Formula	Space group	System	Method	Remark	Result	experiment
ZrNb₄N₅	#139	-	GGA-PBE	doubtful: it includes the strain energy of another functional's geometry	E_form -1.1 eV/atom	-
Li₂CaTa₂O₇	#139	-	HSE06@PBE	-	theoretical band-gap energy 4.0 eV	-
CdZnS₂	#160	-	GGA-PBEsol	-	frequency of the lowest Γ-point optical mode (negative values denote imaginary frequencies) 52.78 cm-1	-
CoNiCu₂	#156	-	GGA-PBEsol	-	unit-cell edge length a 2.480 angstrom; cell length c 16.36 angstrom; theoretical density 9.325 g/cm^3; ⟨dNN⟩ 2.456 angstrom; minimum distance from Cu to its nearest neighbors 2.480 angstrom; d_max from Cu to its first coordination shell 2.545 angstrom	-
Ag₂CuAl	#123	-	rSCAN	doubtful: it includes the strain energy of another functional's geometry	E_form 0.0 eV/atom	-
LaY	P-6m2	at 2 GPa	r²SCAN	-	electronic density of states near the Fermi level (within about 0.2 eV) 1.606 states/eV per atom	-
elemental selenium (Se)	#152	(0001) plane strained biaxially by -0.8%	SevenNet-l3i5+D3(BJ) (machine-learned potential)	-	strain-induced change in total energy 0.380 meV atom⁻¹; avg. in-plane stress (+ = tension) -0.307 GPa	-
Ag₂TaNbO₆	#148	under uniaxial strain of +1% in the [0001] direction	optB88-vdW	-	CBM effective mass 0.46 mₑ	-
GaSe	-	sheet, +0.5% uniaxial strain along a shortest lattice vector	DFT-LDA	-	E_vac − E_CBM 3.8 eV	-
tetragonal rutile tin(IV) oxide	-	under uniaxial strain of +1.5% in the [001] direction	HSE06@PBE	-	theoretical band-gap energy 2.6 eV	unstrained SnO2 (P42/mnm): band gap = 3.6 eV (bulk)
InGaSb2	P3m1	at 3 GPa	PET-OMAD-S (machine-learned potential)	-	frequency of the lowest Γ-point optical mode (negative values denote imaginary frequencies) 28.72 cm-1	-
BaSn2P2	I4/mmm	on the lattice of BaZn2P2	PW91	-	theoretical band-gap energy 0.0 eV	-
NaAgB2Te4	I422	-	GGA-PBEsol	-	electronic density of states near the Fermi level (within about 0.2 eV) 0.092 states/eV per atom	-
Ba2AlNbO6	Fm-3m	-	GGA-PBEsol	-	E_form -3.1 eV/atom	-
cadmium dichloride (CdCl₂)	-	sheet, strained -0.8% along both in-plane axes	LAK	-	E_vac − E_CBM 3.8 eV	-
hafnium zirconate (HfZrO₄)	#123	-	PET-MAD-S 1.6 (machine-learned potential)	-	mean atomic volume 11 Å³ per atom	-
RuFe₅Pt₂	#65	strained +1.5% in shear between [100] and [010]	revPBE	-	electronic density of states near the Fermi level (within about 0.2 eV) 1.302 states/eV per atom; spin polarisation in the vicinity of the Fermi level -14.02 %; maximum local spin moment 2.829 μ_B	-
TiVC₂	#47	-	GGA-PBE	-	E_form 0.0 eV/atom	-
Cu₂NCl	#5	-	PET-OMat-S (machine-learned potential)	without LO-TO splitting	maximum zone-center phonon frequency (no LO-TO splitting) 532 cm-1	-
boron nitride (BN)	#42	-	rVV10	-	theoretical minimum direct band gap 4.509 eV	BN (hexagonal (layered), P63/mmc): smallest direct gap = 6.42 eV (film, 300 K, photocurrent excitation spectroscopy)
Sn₂S₃Se	#8	ordered, space group Cm, 33% unlike pairs	r2SCAN+rVV10	-	E_form -0.6 eV/atom	-
Cd₄SSeTe₂	#160	-	LAK	-	theoretical minimum direct band gap 0.637 eV	-
IrCo₂	#12	-	GGA-PBE	-	unit-cell edge length a 11.11 angstrom; lattice constant b 2.628 angstrom; cell length c 5.185 angstrom; theoretical density 13.95 g/cm^3; ⟨dNN⟩ 2.538 angstrom; conventional unit cell angle β 102.8 °	-
SnPtSe₄	-	sheet	PBE0@PBE	-	VBM depth below vacuum 6.4 eV	-